Calculations on Sn<sub>2</sub>PtS<sub>2</sub>Se<sub>4</sub> in Cm with PBE+D3(BJ) yield an atomic volume of 23 A^3/atom.
Calculations on rutile-type MgH<sub>2</sub> with DFT-PBEsol yield an atomic volume of 10 A^3/atom. In experiments on it, the volume is 10.27 Å³/atom (diffraction).
Calculations on YScB<sub>4</sub> in Pmmm with DFT-r2SCAN yield an atomic volume of 11 A^3/atom.
Calculations on Ga<sub>3</sub>SeS<sub>2</sub> in C2/m with SevenNet-l3i5+D3(BJ) (machine-learned potential) yield an atomic volume of 23 A^3/atom.
Calculations on PbCdTe<sub>2</sub> in R3m with MACE-MPA-0+D3(BJ) (machine-learned potential) (remark: doubtful: it relaxed to a cell whose proportions differ from the given one's by over 8%) yield an atomic volume of 37 A^3/atom.
With SevenNet-0 (machine-learned potential), we obtain for In<sub>2</sub>GaAl<sub>2</sub>P<sub>5</sub> in R3m an atomic volume of 23 A^3/atom.
Calculations on SnSi in I-4m2 with GFN1-xTB (tight binding) yield an atomic volume of 19 A^3/atom.
With SevenNet-0 (machine-learned potential), we obtain for Ni<sub>2</sub>GaBi in Pmn2<sub>1</sub> an atomic volume of 16 A^3/atom.